Computed values

crystal & space group & case & experiment & method & remark & calculated band gap E$_{g}$ [eV] \\
\hline
K$_{2}$Sb$_{2}$Al$_{2}$O$_{7}$ & P-3m1, #164 & shear strain of +3.6% between the [1-100] and [0001] directions & - & HSE06@PBE & - & 4.46 \\
InAlN2 & P3m1 & +1% uniaxial strain along [0001], other dimensions held & Al0.5In0.5N (alloy, wurtzite, P63mc): optical gap = 2.56 eV (film, sputtered on sapphire, degenerate n-type 10^20-10^21 cm-3, Burstein-Moss shifted) & HSE06@PBE & - & 1.95 \\
SnSiO4 & F222 & -1% biaxial strain in the (001) plane & - & HSE06@PBE & - & 4.21 \\
Sb4S3Se3 & Pmc21 & +2.4% uniaxial strain along [001] & Sb4S3Se3 (alloy, Pnma): band gap = 1.33 eV (nanostructure, optical absorption) & PBEsol+D3 & - & 0.80 \\
NaCuO & F-43m, #216 & - & - & r2SCAN+D3(BJ) & - & 0.00 \\
V$_{6}$SbN$_{2}$ & P312, #149 & - & - & PW91 & - & 0.00 \\
LiLa$_{2}$FeO$_{6}$ & R-3, #148 & +1.2% equibiaxial strain in (0001) & - & HSE06 & doubtful: the step to a band edge, which was taken from another method's bands, may not hold here & 2.53 \\
ReMoO$_{6}$ & P4/mmm, #123 & +0.8% equibiaxial strain in (001) & - & PBEsol & - & 0.00 \\
GaAl$_{4}$P$_{5}$ & I-4m2, #119 & - & - & HSE06 & - & 2.33 \\
NiI2 & C2/m & -2.4% uniaxial strain along [100] & unstrained NiI2 (C2/m): band gap = 1.58 eV (7 K, photocurrent spectroscopy) & r2SCANh & - & 2.13 \\
Ag2TaNbO6 & Fm-3m & - & - & HSE06@PBE & - & 3.38 \\
sodium arsenide & P6$_{3}$/mmc, #194 & - & - & HSE06@PBE & - & 0.72 \\
Pb$_{5}$C$_{4}$Ge & R3m, #160 & 6 GPa & - & LDA & - & 0.00 \\
HfTiO4 & P-421m & - & HfTiO4 (orthorhombic, Pbcn): optical gap = 3.42 eV (film, annealed, indirect allowed transition, XPS Hf:Ti 0.38:0.62, optical absorption) & HSE06 & - & 3.95 \\
Mg6ZnO7 & C2/m & - & - & PBEsol & - & 3.66 \\
K$_{3}$In$_{3}$Bi$_{2}$ & P-6m2, #187 & in the K$_{3}$Na$_{3}$Bi$_{2}$ lattice & - & HSE06+D4 & - & 0.00 \\
CsCaI$_{2}$Br & Pmmm, #47 & +1% equibiaxial strain in (001) & - & PBEsol & - & 3.49 \\
Mg$_{6}$LuSc & P-6m2, #187 & shear strain of +1.8% between the [11-20] and [0001] directions & - & rVV10 & - & 0.00 \\
CdCl2-type cobalt chloride & - & -0.8% [11-20] uniaxial strain & unstrained CoCl2 (R-3m): optical gap = 3.35 eV (single crystal, charge-transfer absorption edge) & LDA (VWN) & - & 0.00 \\
GeSiO$_{4}$ & Cmmm, #65 & uniaxially strained by +1.5% along [100], zero transverse strain & - & GW (G₀W₀@PBE) & - & 4.86 \\
tetragonal zirconia & - & 3 GPa & ZrO2 (tetragonal, P42/nmc) at ambient pressure: band gap = 5.8 eV & r2SCAN & - & 4.61 \\
TaW$_{3}$ & Pm-3n, #223 & -2% equibiaxial strain in (110) & - & PBEsol & - & 0.00 \\
Mg$_{3}$PAs & Pmm2, #25 & +1% equibiaxial strain in (001) & - & HSE06@PBE & - & 1.94 \\
MgAl$_{2}$SiO$_{6}$ & P-3m1, #164 & +1.5% equibiaxial strain in (0001) & - & LDA (VWN) & - & 1.09 \\